Computed values

CoAuAl in F-43m was studied in PET-OMat-S (machine-learned potential) (remark: not the ground state), where its V/N equals 17.3 Å^3/atom. Within r²SCAN, LuNbS4 in C2/c is found to have a V/N of 21.0 Å^3/atom. Mn2PtNi6 in C2/m was studied in GGA-PBEsol, where its V/N equals 11.3 Å^3/atom. ordered Ba0.5Ca0.5SrZnBi2 in Cm was studied in GGA-PBEsol, where its V/N equals 32.7 Å^3/atom. Y3Tl in Pm-3m (+0.75% biaxial strain in the (111) plane) was studied in HSE, where its V/N equals 29.3 Å^3/atom. Hf5ZrS3 in R3 was studied in rVV10, where its V/N equals 20.0 Å^3/atom. C14N2H6SeS in P1 (at 3 GPa) was studied in r2SCAN+D3(BJ), where its V/N equals 9.7 Å^3/atom. Within LDA, C4H10N2O4 in P212121 is found to have a V/N of 7.2 Å^3/atom. In experiments on it, the volume is 8.11 Å³/atom (diffraction). Within r2SCAN-L, CsRbSn2O3 in R-3m is found to have a V/N of 25.0 Å^3/atom. Within PET-OMat-S (machine-learned potential), RhC6N6H3 in P-31m (-2.4% biaxial strain in the (0001) plane) is found to have a V/N of 13.7 Å^3/atom. BaYMn4P4 in P4/mmm (at 6 GPa) was studied in HSE (remark: doubtful), where its V/N equals 17.9 Å^3/atom. Within r²SCAN, Rb2KNb3O9 in P3m1 is found to have a V/N of 13.5 Å^3/atom. PdIn2SnO6 in R3 was studied in HSE, where its V/N equals 12.5 Å^3/atom. Ga3PAsSb in P3m1 (P3m1 order with 25% unlike pairs) was studied in r²SCAN, where its V/N equals 23.9 Å^3/atom. InB5PSb5 in P3m1 was studied in PET-OMat-S (machine-learned potential), where its V/N equals 19.8 Å^3/atom. LuGa2Al2 in I4/mmm (+1% biaxial strain in the (001) plane) was studied in GGA-PBEsol, where its V/N equals 18.4 Å^3/atom.